compound, space group, case, theory, volume [Å³ per atom], measured
PbI4 (lead(IV) iodide), P-43m, -, DFT (LDA), 40.2, -
BAl3Sb4, Pmm2, -, PET-MAD-S 1.6 (machine-learned potential), 26.2, -
ZrSi2O6, C2, +2% [100] uniaxial strain, WC, 15.9, -
Al2Co2Hf, Pbcm, -, DFT-PBE, 14.2, -
Ge5SnN8, F-43m, -, SevenNet-0 (machine-learned potential), 10.9, -
TiZrHf2O8, C2/m, -0.75% isotropic strain within the (001) plane, PET-OMAD-S+D3(BJ) (machine-learned potential), 11.7, -
Hg2ZnSTe2, P3m1, -, DFT-PBEsol, 29.1, -
TaOTe, Pmn21, -, DFT-PBEsol, 17.6, -
SiSnO4, P-4m2, -, DFT-PBEsol, 10.6, -
Be2C, Fm-3m, +1.6% biaxial strain in the (110) plane, SevenNet-l3i5 (machine-learned potential), 6.9, unstrained Be2C (Fm-3m): volume = 6.77 Å³/atom (diffraction)
cubic aluminum nitride, F-43m, -, DFT-PBE, 10.7, AlN (P63mc): volume = 10.43 Å³/atom (diffraction)
NiSb2, Pnnm, -, vdW-DF-C09, 21.0, volume = 19.00 Å³/atom (diffraction)
MoTa3Co8, P3m1, -, DFT (LDA), 11.8, -
Si5C3Ge2, I-4m2, +1.2% [001] uniaxial strain, DFT-PBEsol, 13.8, -
trigonal tellurium, P3121, -4.5% [1-100] uniaxial strain, PBEsol+D4, 30.3, unstrained Te (P3121): volume = 33.94 Å³/atom (diffraction)
W2C, Pbcn, -2.4% biaxial strain in the (001) plane, DFT-PBE, 12.3, -